Calculated properties

r2SCAN run on CdAs2 [I4122, no. 98] finished: calculated band gap = 0.62 eV [expt.: band gap 0.99 eV (300 K, optical absorption)]
r2SCAN run on Ag16Hg8Ge7RuO32 [P1, no. 1] finished: calculated band gap = 0.00 eV
DD-r2SCANH with spin-orbit coupling run on Mg8Al8AsO8N7 [P1] finished: calculated band gap = 4.43 eV
DD-r2SCANH with spin-orbit coupling run on Lu2ZrO5 [Cmcm, no. 63] finished: calculated band gap = 6.92 eV
r2SCANh run on SrIn2As2 [P63/mmc, no. 194] finished: calculated band gap = 0.43 eV
G0W0 with spin-orbit coupling run on Cs2Mg2Te3 [C2/m, no. 12] finished: calculated band gap = 3.30 eV
HSE06 run on RbLiMoO4 [Cc, no. 9] finished: calculated band gap = 6.14 eV
an optimally tuned hybrid with spin-orbit coupling run on SrGe(PO4)2 [C2/c, no. 15] finished: calculated band gap = 8.49 eV
r2SCANh run on Ag40GeSi7O32 [Cm] finished: calculated band gap = 1.57 eV
PBEsol run on Zr6Cr7 [R-3m, no. 166] finished: calculated band gap = 0.00 eV
r2SCAN+rVV10 run on HgBeSe2 [I-42d, no. 122] finished: calculated band gap = 1.38 eV
r2SCAN+rVV10 run on MgGa(HAsO4)(AsO4)·2H2O [P21] finished: calculated band gap = 3.94 eV
r2SCAN run on Nd4Au5Zn3 [Pm, no. 6] (remark: 4f levels left out) finished: calculated band gap = 0.00 eV
PBEsol run on LaPd2Ga3 [P6/mmm, no. 191] finished: calculated band gap = 0.00 eV
r2SCAN run on Ni2ScSbO6 [R3] finished: calculated band gap = 2.68 eV
DD-RSH-CAM with spin-orbit coupling run on monoclinic Ga2O3 finished: calculated band gap = 5.67 eV [expt.: band gap 4.9 eV (bulk)]